1. NaAg5Po2F2 (space group I4/mmm, #139): HISS calculated VBM–CBM gap 0.00 eV
2. CsRbNa2S2 (space group P4mm, #99): PET-MAD-S 1.6 (machine-learned potential) softest optical mode frequency at q = 0 (negative if unstable) 60.02 cm-1
3. V2MoZn (space group P4/nmm, #129): MACE-MPA-0 (machine-learned potential) ΔE_f -0.03 eV atom⁻¹
4. YBi2O4Br (space group P4/mmm): PET-MAD-S 1.6 (machine-learned potential) cell volume per atom 17.4 Å3/atom; vs observed: volume = 17.10 Å³/atom (diffraction)
5. CaScCu2Ga2 (space group P-3m1, #164): PBEsol+SOC DOS within ~0.2 eV of E_F 0.479 states/eV per atom
6. GeSi4C5 (space group Imm2): r2SCAN polycrystalline shear wave velocity 7.131 km/s, Debye temperature from elastic constants 1061 K
7. NiAs-type AuSn, under uniaxial strain of +3% in the [1-100] direction, other dimensions fixed: HISS calculated VBM–CBM gap 0.00 eV; vs observed: unstrained AuSn (B8_1, P63/mmc): band gap = 0 eV (a metal, no gap)
8. InAsO4 (space group Cmcm, #63): WC VRH shear modulus G 34.88 GPa, VRH-averaged elastic modulus E 88.93 GPa, isotropic Poisson ratio (VRH) 0.275, speed of sound (longitudinal, polycrystalline) 4.587 km/s, polycrystalline shear wave velocity 2.556 km/s
9. ordered In0.75Al0.25As (space group P3m1, #156), ε_biax = +0.75% in the (0001) plane: PBEsol strain energy E_s 1.166 meV/atom, direction-averaged in-plane stress σ_ip (positive for tension) 0.914 GPa
10. CeCoGe3 (space group I4mm, #107): HSE06 calculated VBM–CBM gap 0.00 eV; vs observed: band gap = 0 eV (BaNiSn3 type, a metal, no gap)
11. Li2MgThTe4 (space group P2/m): HSE06 calculated lowest direct bandgap 1.548 eV, VRH shear modulus G 18.50 GPa, VRH-averaged elastic modulus E 46.87 GPa, isotropic Poisson ratio (VRH) 0.267, speed of sound (longitudinal, polycrystalline) 3.194 km/s, polycrystalline shear wave velocity 1.801 km/s
12. SnGeSi4 (space group Imm2): r2SCAN ΔE_f 0.10 eV atom⁻¹
13. Cs3PS4 (space group I-43m, #217): PET-MAD-S 1.6+D3(BJ) (machine-learned potential) (remark: doubtful: the cell is unstable against strain in DFT) single-crystal elastic constant C11 40.29 GPa, single-crystal elastic constant C12 5.37 GPa, single-crystal elastic constant C44 -7.42 GPa
14. Ga2Al3As4N (space group R3m): r2SCAN ΔE_f -0.48 eV atom⁻¹
15. K3TaSe3S (space group Cm, #8): PBEsol bulk modulus 19 GPa
16. WMo2S5Te (space group P3m1, #156), ε_biax = +1% in the (0001) plane: rVV10 cell volume per atom 19.9 Å3/atom
17. V2Ru3 (space group I4/mmm, #139): r2SCAN ΔE_f -0.24 eV atom⁻¹
18. Cs2SrGe2Se2S2 (space group C2/m, #12): r2SCAN (remark: doubtful) static k value 12.9
19. Au4AgIn (space group C2/m, #12), under uniaxial strain of +1.6% in the [001] direction, other dimensions fixed: optB86b-vdW calculated VBM–CBM gap 0.00 eV
20. YZnSbO (space group P4/nmm, #129): AM05 (remark: doubtful: it includes the strain energy of another functional's geometry) ΔE_f -1.66 eV atom⁻¹
21. ZrHf2SSe5 (space group P3m1, #156): r2SCAN0 calculated VBM–CBM gap 1.97 eV
22. K2TaBiO6 (space group Fm-3m): LDA cell volume per atom 13.4 Å3/atom
23. cubic perovskite SrFeO3, under uniaxial strain of +1.5% in the [001] direction: LDA+U DOS within ~0.2 eV of E_F 0.262 states/eV per atom, spin polarisation near the Fermi level 12.51 %, maximum local spin moment 3.811 Bohr magnetons, strain energy E_s 1.584 meV/atom, applied uniaxial stress (σ > 0 for tension) 3.368 GPa; vs observed: unstrained SrFeO3 (cubic perovskite, Pm-3m): ordered moment = 2.7 μB (for Fe, spiral order, near-stoichiometric oxygen)
24. CdHg3STe3 (space group Amm2, #38), ε_biax = +0.8% in the (001) plane: HISS cell volume per atom 32.3 Å3/atom
25. ZrCo2BSi (space group I4mm): r2SCAN DOS within ~0.2 eV of E_F 0.462 states/eV per atom, Drude ħω_p (rms average over x, y and z) 4.411 eV, ω_p (basal plane) 3.685 eV, bare c-axis plasma frequency ω_p,c 5.587 eV, orientation-averaged ρλ product 12.20 10⁻¹⁶ Ω m², ρ_0λ within the basal plane 14.91 10⁻¹⁶ Ω m²
26. K2AsF5 (space group I4mm, #107): LDA bulk modulus 27 GPa
27. Na2SnH6 (space group Fm-3m, #225): r2SCAN CBM effective mass 0.33 m₀
28. RbY2InS4 (space group P-6m2): HSE06 softest optical mode frequency at q = 0 (negative if unstable) 36.42 cm-1
29. Mn3FeAl4 (space group P4/mmm, #123), (110) biaxial strain, ε_∥ = +3%, ε_⊥ = 0: r2SCAN (remark: doubtful: the cell isn't fully relaxed) DOS within ~0.2 eV of E_F 0.739 states/eV per atom, spin polarisation near the Fermi level -34.57 %, maximum local spin moment 3.203 Bohr magnetons, strain energy E_s 33.45 meV/atom, direction-averaged in-plane stress σ_ip (positive for tension) 3.226 GPa
30. GePbN2O (space group Cm): HLE17 CBM effective mass 0.43 m₀
31. Sn3Ge4 (space group R-3m): PET-OMAD-S (machine-learned potential) cell volume per atom 27.7 Å3/atom
32. Ti4AuC2S (space group P-6m2), on the lattice of V4AuC2S: r2SCAN+D3(BJ) DOS within ~0.2 eV of E_F 0.588 states/eV per atom